First-principles data

| crystal | space group | case | method | remark | result | observed |
|---|---|---|---|---|---|---|
| Ga2 Hg3 Se6 | No. 146 | - | hybrid DFT (HSE06) | - | calculated minimum vertical gap between the valence and conduction bands 1.09 eV | - |
| Ge2SeS | Pmc21 | - | hybrid DFT (HSE06) | - | calculated minimum vertical gap between the valence and conduction bands 1.61 eV | Ge2SeS (alloy, Pnma): smallest direct gap 1.38 eV (polarised absorption and photoreflectance) |
| H9 K1 Mg3 Rb2 | No. 166 | - | hybrid DFT (HSE06) | - | calculated minimum vertical gap between the valence and conduction bands 4.59 eV | - |
| As1 Sb1 Se3 | No. 14 | - | hybrid DFT (HSE06) | - | calculated minimum vertical gap between the valence and conduction bands 1.90 eV | - |
| half-Heusler ZrRhSb | - | - | hybrid DFT (HSE06) | - | calculated minimum vertical gap between the valence and conduction bands 2.49 eV | - |
| Ca2 O4 Sn1 | No. 61 | spin polarization neglected | r2SCANh | - | calculated minimum vertical gap between the valence and conduction bands 4.72 eV; density ρ 4.64 g/cm^3 | Ca2 O4 Sn1 (Pbam): band gap 5.05 eV |
| stetindite (CeSiO4) | - | - | hybrid DFT (HSE06) | - | calculated minimum vertical gap between the valence and conduction bands 3.23 eV | - |
| InO(OH) | Pmn21 | - | hybrid DFT (HSE06) | - | calculated minimum vertical gap between the valence and conduction bands 3.61 eV | optical gap 3.7 eV (at an unstated temperature, by diffuse reflectance, on a powder) |
| InGaAlSb3 | Imm2 | - | hybrid DFT (HSE06) | - | calculated minimum vertical gap between the valence and conduction bands 0.95 eV | - |
| Al1 Cd1 Sb1 Te1 | No. 160 | - | hybrid DFT (HSE06) | - | calculated minimum vertical gap between the valence and conduction bands 1.78 eV; calculated SOC-corrected band gap 1.52 eV | - |
| Ba1 O3 Si1 | No. 19 | - | hybrid DFT (HSE06) | - | calculated minimum vertical gap between the valence and conduction bands 6.50 eV | - |
| Ca3 Hf4 O12 Sr1 | No. 6 | - | hybrid DFT (HSE06) | - | calculated minimum vertical gap between the valence and conduction bands 6.07 eV; calculated SOC-corrected band gap 5.99 eV | - |
| InAsTe3 | R3m | - | hybrid DFT (HSE06) | - | calculated minimum vertical gap between the valence and conduction bands 0.82 eV; calculated SOC-corrected band gap 0.00 eV | - |
| Be1 Hg2 Te3 | No. 36 | - | hybrid DFT (HSE06) | - | calculated minimum vertical gap between the valence and conduction bands 1.16 eV | - |
| As1 Ca1 F1 Mg1 | No. 129 | - | hybrid DFT (HSE06) | - | calculated minimum vertical gap between the valence and conduction bands 2.02 eV | - |
| Li2 Mg1 N2 Zn1 | No. 122 | - | hybrid DFT (HSE06) | - | calculated minimum vertical gap between the valence and conduction bands 2.77 eV | - |
| Ba8 O17 Sb4 | No. 8 | - | hybrid DFT (HSE06) | - | calculated minimum vertical gap between the valence and conduction bands 3.28 eV | - |
| Ca2 Nd1 O6 Ru1 | No. 7 | - | hybrid DFT (HSE06) | 4f levels left out | calculated minimum vertical gap between the valence and conduction bands 2.85 eV; calculated SOC-corrected band gap 2.67 eV | - |
| B6 Ca7 O18 Zr1 | No. 148 | - | hybrid DFT (HSE06) | - | calculated minimum vertical gap between the valence and conduction bands 6.27 eV | - |
| YAgHg2F8 | I4/mmm | - | DFT (r2SCAN) | - | calculated minimum vertical gap between the valence and conduction bands 0.81 eV | - |
| Hg2 O4 W1 | No. 15 | - | r2SCAN+U | - | calculated minimum vertical gap between the valence and conduction bands 2.34 eV | - |
| NiVO4 | C2/c | - | hybrid DFT (HSE06) | - | calculated minimum vertical gap between the valence and conduction bands 2.04 eV | - |
| O6 Si2 Sn1 | No. 15 | - | DFT (r2SCAN) | - | calculated minimum vertical gap between the valence and conduction bands 4.18 eV | - |
| Br1 La3 Mn2 S6 | No. 4 | - | hybrid DFT (HSE06) | - | calculated minimum vertical gap between the valence and conduction bands 2.91 eV | - |